DFT results

At the DFT (r2SCAN) level, CrSnO2 (space group No. 194) ((11-20) biaxial strain, ε = +0.75%) (remark: without LO-TO splitting) shows a highest zone-center phonon of 579 cm⁻¹.
According to hybrid DFT (HSE06), BaCu2SiSe2Te2 (space group No. 5) (remark: without LO-TO splitting) has a highest zone-center phonon of 413 cm⁻¹.
According to DFT (r2SCAN), Cd2Y6Ga3Si (space group No. 107) (remark: without LO-TO splitting) has a highest zone-center phonon of 235 cm⁻¹.
According to DFT (r2SCAN), LuCuS2 (space group No. 156) (remark: without LO-TO splitting) has a highest zone-center phonon of 347 cm⁻¹.
At the GFN1-xTB (tight binding) level, 2H-niobium(IV) selenide (space group No. 194) (remark: without LO-TO splitting) shows a highest zone-center phonon of 268 cm⁻¹.
According to HISS, PdPtAgGa (space group No. 139) (remark: without LO-TO splitting) has a highest zone-center phonon of 228 cm⁻¹.
Measurements on unstrained SiC (3-layer polytype, F-43m) find a highest zone-centre phonon of 795 cm⁻¹ (Raman). According to DFT (PBEsol), SiC (space group P3m1) (-3% uniaxial strain along [11-20]) (remark: without LO-TO splitting) has a highest zone-center phonon of 935 cm⁻¹.
According to DFT (r2SCAN), Zr3Ti3Ge2As (space group No. 189) (remark: without LO-TO splitting) has a highest zone-center phonon of 314 cm⁻¹.
At the PET-OMat-S+D3(BJ) (machine-learned potential) level, MgGeAs2 (magnesium germanium diarsenide) (space group No. 122) (remark: without LO-TO splitting) shows a highest zone-center phonon of 296 cm⁻¹.
According to hybrid DFT (HSE06), Zr2TaNbGe2 (space group No. 71) ((001) biaxial strain, ε = -1.5%) (remark: without LO-TO splitting) has a highest zone-center phonon of 291 cm⁻¹.
According to MACE-MPA-0 (machine-learned potential), Lu2NBi (space group No. 129) (constrained to the La2NBi lattice) (remark: without LO-TO splitting) has a highest zone-center phonon of 491 cm⁻¹.
At the MACE-MPA-0 (machine-learned potential) level, PdNi2Ga (space group No. 123) (remark: without LO-TO splitting) shows a highest zone-center phonon of 232 cm⁻¹.
According to DFT (PBEsol), RuAl2 (space group Fddd) (-0.5% biaxial strain in the (100) plane) (remark: without LO-TO splitting) has a highest zone-center phonon of 475 cm⁻¹.
At the DFT (r2SCAN) level, cristobalite-type boron arsenate ((110) biaxial strain, ε = -2.4%) (remark: without LO-TO splitting) shows a highest zone-center phonon of 984 cm⁻¹.
According to DFT (r2SCAN), Ga3In2As4Sb (space group No. 44) (remark: without LO-TO splitting) has a highest zone-center phonon of 255 cm⁻¹.
At the hybrid DFT (HSE06) level, TiAuGa2 (space group No. 123) (remark: without LO-TO splitting) shows a highest zone-center phonon of 253 cm⁻¹.
At the hybrid DFT (HSE06) level, V2CuGa (space group No. 47) (remark: without LO-TO splitting) shows a highest zone-center phonon of 298 cm⁻¹.
At the PET-OMat-S (machine-learned potential) level, WCoCu (space group Imm2) (remark: without LO-TO splitting) shows a highest zone-center phonon of 258 cm⁻¹.
According to PET-MAD-S 1.6 (machine-learned potential), SrCuPF (space group No. 129) (constrained to the SrCuAsF lattice) (remark: without LO-TO splitting) has a highest zone-center phonon of 306 cm⁻¹.
According to DFT (PBEsol), Zn3SeTe2 (space group No. 44) (remark: without LO-TO splitting) has a highest zone-center phonon of 214 cm⁻¹.
At the r2SCAN+rVV10 level, SnMgSe2 (space group No. 186) (remark: without LO-TO splitting) shows a highest zone-center phonon of 306 cm⁻¹.
At the PET-OMat-S (machine-learned potential) level, InGa4Sb5 (space group Imm2) (remark: without LO-TO splitting) shows a highest zone-center phonon of 206 cm⁻¹.
At the DFT (r2SCAN) level, Ta2CrFe (space group No. 225) ((001) biaxial strain, ε = +2%) (remark: without LO-TO splitting) shows a highest zone-center phonon of 304 cm⁻¹.
At the DFT (PBEsol) level, BaLaSc2O6 (space group No. 225) (remark: without LO-TO splitting) shows a highest zone-center phonon of 756 cm⁻¹.
Experimentally, NbTe2 (monoclinic distorted 1T, C2/m) at ambient pressure has a highest zone-centre phonon of 254.1 cm⁻¹ (Raman spectroscopy). At the rVV10 level, 1T-niobium(IV) telluride (space group No. 164) (0.5 GPa) (remark: without LO-TO splitting) shows a highest zone-center phonon of 245 cm⁻¹.
At the r2SCAN+D4 level, ZnBiO2I (space group No. 107) (remark: without LO-TO splitting) shows a highest zone-center phonon of 494 cm⁻¹.
At the PET-OMat-S (machine-learned potential) level, Fe2CuAl3 (space group No. 123) (under uniaxial strain of +1.5% in the [110] direction, other dimensions fixed) (remark: without LO-TO splitting) shows a highest zone-center phonon of 360 cm⁻¹.
At the DFT (PBEsol) level, LiGeNO (space group No. 160) (remark: without LO-TO splitting) shows a highest zone-center phonon of 779 cm⁻¹.
According to DFT (PBEsol), MgAl2SnO6 (space group R3) (remark: without LO-TO splitting) has a highest zone-center phonon of 687 cm⁻¹.
At the DFT (PBEsol) level, LaMnSbO6 (space group P312) (-2% biaxial strain in the (10-10) plane) (remark: without LO-TO splitting) shows a highest zone-center phonon of 685 cm⁻¹.
At the rVV10 level, CdAt2 (space group P42/nmc) (remark: without LO-TO splitting) shows a highest zone-center phonon of 147 cm⁻¹.
According to DFT (r2SCAN), Nb4W (space group No. 87) ((001) biaxial strain, ε = +0.75%) (remark: without LO-TO splitting) has a highest zone-center phonon of 218 cm⁻¹.